Calculated properties

Task: estimate the rev-vdW-DF2 result for ordered Zr$_{0.5}$Hf$_{0.5}$Br$_{2.5}$Cl$_{0.5}$ in Cm.
Answer: volume 29.4 Å³/atom

Task: estimate the MACE-MPA-0 (machine-learned potential) result for O6 Sn1 Sr2 Zr1 in I4/m.
Answer: volume 14.0 Å³/atom

Q: What does PET-OMAD-S+D3(BJ) (machine-learned potential) give for Al1 N3 Sc1 Y1 in P3m1?
A: The volume is 10.9 Å³/atom.

Q: What does DFT-LDA give for rock-salt rubidium chloride?
A: The volume is 32.4 Å³/atom.
Experiment gives it a volume of 35.63 Å³/atom (diffraction).

Q: What does PET-OMat-S (machine-learned potential) give for C3 Hf2 Ti1 in Immm?
A: The volume is 11.8 Å³/atom.

Task: estimate the PET-MAD-S 1.6+D3(BJ) (machine-learned potential) result for gallium(II) sulfide in P$\bar{6}$m2.
Answer: volume 21.3 Å³/atom
Measurements on GaS (P63/mmc) find a volume of 21.57 Å³/atom (diffraction).

Task: estimate the DFT-LDA result for Ag3 H4 Li1 Pt2 in C2.
Answer: volume 10.7 Å³/atom

Task: estimate the DFT (PBEsol) result for ordered Mg$_{0.25}$Zn$_{0.75}$O in P$\bar{4}$3m.
Answer: volume 11.8 Å³/atom

Task: estimate the PET-OMat-S (machine-learned potential) result for ordered InSb$_{0.25}$As$_{0.75}$ in P$\bar{4}$3m.
Answer: volume 31.4 Å³/atom

Task: estimate the DFT (PBEsol) result for Ge2 Pd1 Pt1 in Pmn2$_1$.
Answer: volume 16.0 Å³/atom

Q: What does PET-OMAD-S (machine-learned potential) give for Al2PAs in Cm?
A: The volume is 21.6 Å³/atom.

Q: What does MACE-MPA-0 (machine-learned potential) give for As4 Au3 Pt1 Sr4 in P6$_3$/mmc?
A: The volume is 25.0 Å³/atom.

Q: What does DFT (PBE) give for Ga1 Mg1 O4 Sc1 in R3m?
A: The volume is 11.6 Å³/atom.

Q: What does DFT (PBEsol) give for Al1 In2 Sb3 in P3m1?
A: The volume is 32.6 Å³/atom.

Task: estimate the DFT-LDA result for Ge2 Pb1 Se4 Sn1 in Pm.
Answer: volume 24.2 Å³/atom

Q: What does PBE+D3(BJ) give for body-centered cubic elemental silver?
A: The volume is 17.0 Å³/atom.
In the lab, Ag (Fm-3m) shows a volume of 16.87 Å³/atom (diffraction).